Calculated properties

crystal & symmetry & case & experiment & method & remark & result \\
\hline
Cd$_2$SnO$_4$ & Pbam, no. 55 & - & - & r2SCANh & - & calculated largest energy gap near the Fermi level 1.892 eV; calculated energy of the lowest unoccupied state relative to the highest occupied state 1.892 eV \\
6H-perovskite Ba$_3$LaRu$_2$O$_9$ & - & N substitutional on O (6-fold site), substitution level 1/18 & - & PBEsol0 & doubtful & calculated largest energy gap near the Fermi level 1.613 eV; calculated energy of the lowest unoccupied state relative to the highest occupied state 1.613 eV \\
alpha-BiFeO$_3$ & - & Cl substitutional on O, substitution level 1/18 & - & hybrid DFT (HSE06) & - & calculated largest energy gap near the Fermi level 0.986 eV; calculated energy of the lowest unoccupied state relative to the highest occupied state 0.534 eV; total spin moment m$_s$ of the cell 1 μ_B; maximum site-projected spin moment 4.054 μ_B \\
Ba$_2$WO$_3$F$_4$ & Cc, no. 9 & - & - & RS-DDH & - & calculated largest energy gap near the Fermi level 6.867 eV; calculated energy of the lowest unoccupied state relative to the highest occupied state 6.867 eV \\
YAgTe$_2$O$_8$ & I-4, no. 82 & - & - & hybrid DFT (HSE06) & - & calculated largest energy gap near the Fermi level 2.346 eV; calculated energy of the lowest unoccupied state relative to the highest occupied state 2.346 eV \\
SiN2 & Pa-3 & Ru substituting for Si, 12.5% Ru & - & HSE12 & - & calculated largest energy gap near the Fermi level 2.963 eV; calculated energy of the lowest unoccupied state relative to the highest occupied state 2.030 eV; total spin moment m$_s$ of the cell 2 μ_B; maximum site-projected spin moment 1.634 μ_B \\
Mg$_2$Cd$_3$Te$_5$ & Cm, no. 8 & neutral Mg monovacancy (site 2 of 2), supercell size: 30 atoms & Cd0.6Mg0.4Te (alloy, F-43m): band gap = 2.35 eV (film, 5 K) & hybrid DFT (HSE06) & - & calculated largest energy gap near the Fermi level 1.993 eV; calculated energy of the lowest unoccupied state relative to the highest occupied state 0.000 eV \\
K$_2$MoO$_2$S$_2$ & C2/c, no. 15 & Sb substitutional on S, substitution level 1/8 & - & SOGGA & doubtful: the moment doesn't fit the electron count, so bands are partly filled on this k-mesh & calculated largest energy gap near the Fermi level 0.609 eV; calculated energy of the lowest unoccupied state relative to the highest occupied state 0.000 eV \\
BeHg$_3$S$_4$ & P1, no. 1 & In substitutional on Hg (site 3 of 3), substitution level 1/12 & - & DFT-PBEsol & doubtful: it relaxed to a cell whose proportions differ from the given one's by over 8% & calculated largest energy gap near the Fermi level 0.257 eV; calculated energy of the lowest unoccupied state relative to the highest occupied state 0.000 eV \\
stannite Cu2CdSnS4 & I-42m & Pb substituting for Sn, 1 in 4 & undoped Cu2CdSnS4 (tetragonal, I-42m): band gap = 1.39 eV & r2SCAN0 & doubtful & calculated largest energy gap near the Fermi level 1.268 eV \\
LaAlO3 & Imma & Ga substituting for Al, 1 in 12 & undoped LaAlO3 (amorphous): band gap = 5.6 eV & hybrid DFT (HSE06) & - & calculated largest energy gap near the Fermi level 5.255 eV; calculated energy of the lowest unoccupied state relative to the highest occupied state 5.255 eV \\
GaPOS$_3$ & P1, no. 1 & neutral Ga monovacancy, supercell size: 36 atoms & - & r2SCAN+rVV10 & doubtful & calculated largest energy gap near the Fermi level 1.037 eV \\